| crystal | space group | system | measured | functional | volume [Å³ per atom] |
|---|---|---|---|---|---|
| ThCr2Si2-type BaRu2As2 | I4/mmm | - | - | PBE | 21.7 |
| SrNiN | P4_2/mmc | NM calculation | - | r²SCAN | 16.5 |
| AlB2-type YSi2 | - | - | volume 17.53 Å³/atom (diffraction) | PBE | 19.2 |
| NaBaAs | P4/nmm | - | - | r²SCAN+rVV10 | 29.8 |
| Cs2SiSe3 | C2/m | - | - | r²SCAN | 37.8 |
| Sr3Ca2Ti2O7(O2)2 | C2/m | - | - | r²SCAN | 13.2 |
| Th2AuGe3 | Imm2 | - | - | r²SCAN+rVV10 | 22.6 |
| CuSiBSe4 | I-4 | - | - | r²SCAN | 20.0 |
| Li2PbCl6 | P-31m | - | - | r²SCAN+rVV10 | 23.0 |
| La3GdO6 | P3m1 | - | - | r²SCAN | 15.9 |
| LaAu | Fm-3m | - | - | PBE | 30.5 |
| Be4Al5B11O28 | P2 | - | - | r²SCAN | 8.3 |
| BaPdAg | P63/mmc | - | - | r²SCAN | 27.8 |
| KGeIO6 | P312 | - | - | r²SCAN | 14.7 |
| ScF3 | Pm-3m | - | volume 16.15 Å³/atom (300 K, diffraction) | r²SCAN+rVV10 | 16.3 |
| ordered Ba0.5Ca0.5Se | R-3m | - | - | r²SCAN+rVV10 | 30.7 |